| formula | symmetry | case | method | remark | result | observed |
|---|---|---|---|---|---|---|
| HfMoVC$_{2}$ | R3m | - | SevenNet-0 (machine-learned potential) | - | cell volume per atom 12 Å³/atom | - |
| AlB2-type lutetium diboride | - | - | GGA-PBE | - | mean density of states in a window of roughly ±0.2 eV centred on E$_{F}$ 0.286 states/eV per atom; Fermi-surface average of v$_{F}$ 6.845 10⁵ m/s | - |
| dipotassium tetrabromopalladate | P4/mmm | +1% uniaxial strain along [001] | GGA-PBEsol | - | strain-induced change in total energy 0.148 meV/atom; uniaxial stress (tension positive) 0.176 GPa | - |
| hcp elemental magnesium | - | - | GGA-PBEsol | - | cell volume per atom 22 Å³/atom | volume = 23.24 Å³/atom (diffraction) |
| Zr2CB | P-3m1 | - | r²SCAN | - | elastic modulus C$_{13}$ 148.1 GPa; elastic modulus C$_{33}$ 283.9 GPa; elastic modulus C$_{44}$ 163.8 GPa; orientationally averaged unscreened plasma frequency 4.935 eV; in-plane Drude plasma frequency 3.871 eV; Drude plasma energy ħω_p along the c axis 6.565 eV | - |
| B1 caesium bromide | - | - | GGA-PBEsol | - | G$_{H}$ 5.67 GPa; Young's modulus (Voigt–Reuss–Hill average) 14.79 GPa; elastic modulus C$_{11}$ 29.95 GPa; elastic modulus C$_{12}$ 3.93 GPa; elastic modulus C$_{44}$ 3.00 GPa | CsBr (Pm-3m): shear modulus = 8.6 GPa; CsBr (cubic, Pm-3m): Young's modulus = 23 GPa (polycrystal, 293 K) |
| zinc germanium dinitride | R$\bar{3}$m | -2.4% biaxial strain in the (0001) plane | RPBE | doubtful | hole effective mass m$_{h}$* harmonically averaged over directions 0.629 m0 | - |
| hexagonal trilithium phosphide | P6$_{3}$/mmc | - | rSCAN | - | hole effective mass m$_{h}$* harmonically averaged over directions 0.661 m0 | - |
| TiNbGe | P3m1 | - | GGA-PBEsol | without LO-TO splitting | ω$_{max}$(Γ) 273 cm-1 | - |
| HfZr2C3 | I4/mmm | - | r²SCAN | - | cell volume per atom 13 Å³/atom | - |
| hcp rhenium | P6$_{3}$/mmc | - | r²SCAN | - | basal-plane resistivity scaling figure of merit (ρ$_{0λ}$) 7.303 10⁻¹⁶ Ω m²; product of resistivity and electron mean free path along the c direction 4.577 10⁻¹⁶ Ω m² | - |
| half-Heusler HfPtGe | - | - | GGA-PBE | doubtful: it includes the strain energy of another functional's geometry | formation energy per atom -1.0 eV per atom | - |
| ScInN$_{2}$ | P3m1 | -2% biaxial strain in the (0001) plane | GGA-PBEsol | - | G$_{H}$ 46.47 GPa; Young's modulus (Voigt–Reuss–Hill average) 126.7 GPa; elastic modulus C$_{11}$ 236.2 GPa; elastic modulus C$_{12}$ 134.8 GPa; elastic modulus C$_{13}$ 112.9 GPa | - |
| ScInAlN3 | P3m1 | - | GGA-PBEsol | - | calculated minimum direct energy gap 2.192 eV | - |
| zinc monoxide | F$\bar{4}$3m | +2% biaxial strain in the (001) plane | GW (G₀W₀@PBE) | - | calculated minimum direct energy gap 1.697 eV | unstrained ZnO (zinc blende, F-43m): band gap = 3.27 eV |
| delafossite CuGaO2 | R-3m | +2% biaxial strain in the (0001) plane, other dimensions held | HSE06 | - | calculated band gap 2.3 eV | unstrained CuGaO2 (R-3m): band gap = 2.55 eV (powder, optical absorption) |